Experiment gives Mn2AlB2 (Cmmm) a band gap of 0 eV (metallic, no gap). We ran SCAN on Mn2AlB2 MAB phase in Cmmm and found that its calculated band gap E_g is 0.0 eV. When Sr2HgGa2O6 in R-3m, No. 166 is calculated with HSE06@PBE, the calculated band gap E_g is 2.1 eV. In experiments on unstrained CdO (Fm-3m), the optical gap is 2.5 eV (direct). When zinc-blende cadmium oxide (-1.5% biaxial strain in the (001) plane) is calculated with PBEsol0, the calculated band gap E_g is 1.6 eV. Experimentally, Ba0.5Sr0.5TiO3 (alloy, Pm-3m) has an optical gap of 3.96 eV (film). When BST50 (BaSrTi2O6) in P4/mmm, No. 123 is calculated with PBE+U, the calculated band gap E_g is 2.3 eV. We ran HSE06@PBE on Ge2STe in Cm, No. 8 (-3% uniaxial strain along [010]) and found that its calculated band gap E_g is 0.4 eV. We ran HSE06@PBE on SnHfO4 in P-42_1m, No. 113 (-1.5% uniaxial strain along [110]) and found that its calculated band gap E_g is 4.5 eV. We ran DFT-PBE on ZrTiInN in P-6m2, No. 187 (-2.25% biaxial strain in the (0001) plane) and found that its calculated band gap E_g is 0.0 eV. We ran PBE0+D3(BJ)-ATM on Ga2ScAlO6 in P1, No. 1 (+0.5% biaxial strain in the (100) plane) and found that its calculated band gap E_g is 5.6 eV. As measured, LaScO3 (Pnma) at ambient pressure has a band gap of 6.0 eV (onset of optical conductivity). When lanthanum scandate (LaScO3) in R-3c, No. 167 (at 6 GPa) is calculated with GW (G0W0 from PBE), the calculated band gap E_g is 6.1 eV. We ran RPBE on Sb2Si2O7 in Fd-3m and found that its calculated band gap E_g is 2.1 eV. We ran HSEsol on Cu2WS2Se2 in Fmm2, No. 42 (at 2 GPa) and found that its calculated band gap E_g is 1.6 eV. We ran DFT-PBE on Na5AuSb2 in R-3m, No. 166 and found that its calculated band gap E_g is 0.3 eV. When ZrTi2NbSi8 in Pm, No. 6 is calculated with DFT-r2SCAN, the calculated band gap E_g is 0.0 eV. We ran DFT-PBE on ScVGaAs in Pmn21 and found that its calculated band gap E_g is 0.0 eV. Experiment gives unstrained InGaP2 (phase not stated) a band gap of 1.8 eV. We ran GW (G0W0 from PBE) on CuAu-ordered InGaP2 (+2% biaxial strain in the (001) plane) and found that its calculated band gap E_g is 1.2 eV. We ran BLYP on WCoAl in P3_112, No. 151 and found that its calculated band gap E_g is 0.0 eV.